Calculated properties

Compound	Space group	Case	Method	Remark	Result	expt.
GeSb2S4	I-4m2, No. 119	-	RPBE	-	mean atomic volume 24.8 Å³ per atom	-
PtRh5B6	R32, No. 155	under biaxial strain of +0.5% in the (0001) plane	PBEsol	-	cell length a 5.955 angstrom; cell length c 11.87 angstrom; density ρ 10.59 g cm⁻³; mean nearest-neighbour (NN) spacing 2.078 angstrom; shortest bond length from Rh to its first coordination sphere 2.187 angstrom; maximum distance from Rh to its first-shell neighbors 2.225 angstrom	-
TaNbTe4	P-6m2	-	r²SCAN	-	calculated energy gap 0.00 eV	-
AlSc2YN4	P4/mmm, No. 123	-	MACE-MPA-0 (machine-learned potential)	-	mean atomic volume 11.9 Å³ per atom	-
Nb3Hf2N5	R-3m, No. 166	-	PBEsol	-	lowest q = 0 optical phonon frequency ν_opt (minus sign if imaginary) 87.86 1/cm	-
Ni4La2Ba2O11	Cmmm, No. 65	-	r²SCAN	-	calculated E_g sampled on the k-grid (possibly larger than the full-zone gap, set to 0 when less than 0.1 eV) 0.00 eV	-
ZnMgO2	P4/mmm, No. 123	+2% strain along the [100] axis, no transverse cell relaxation	GW (G0W0 from PBE)	-	calculated direct band gap 4.673 eV	ZnMgO2 (alloy, P63mc): band gap 4.5 eV (film)
AuPt	R-3m, No. 166	-	r²SCAN	-	E_form 0.03 eV/atom	-
WNb2CN2	Amm2, No. 38	-	LDA	-	DOS within ~0.4 eV of E_F 0.135 states/eV per atom	-
tetragonal Nb4N3	-	-	LDA (VWN)	-	DOS within ~0.2 eV of E_F 0.403 states/eV per atom	-
ZrTi4Se10	P-3m1, No. 164	-	LDA	-	DOS within ~0.4 eV of E_F 0.328 states/eV per atom	-
TiMnO4	Cmmm	-	rVV10	doubtful: it includes the strain energy of another functional's geometry	E_form -2.54 eV/atom	-
Ru3Ta	Pm-3m, No. 221	-	PET-OMat-S (machine-learned potential)	without LO-TO splitting	highest Γ-point phonon frequency 188 1/cm	-
AlGa3O6	Cm, No. 8	uniaxial strain ∥ [010]: -1%	PET-MAD-S 1.6+D3(BJ) (machine-learned potential)	-	mean atomic volume 10.0 Å³ per atom	-
NaMnO2 (sodium manganese dioxide)	P-1, No. 2	uniaxial strain ∥ [001]: -0.5%	HSE03	-	magnetization M 0.00 μB/atom	-
CdSnSe2	P4/mmm, No. 123	uniaxial strain ∥ [001]: +2.4%	MS2	doubtful: the differences between the cells may be largely numerical noise or rounding	DOS within ~0.2 eV of E_F 0.197 states/eV per atom	-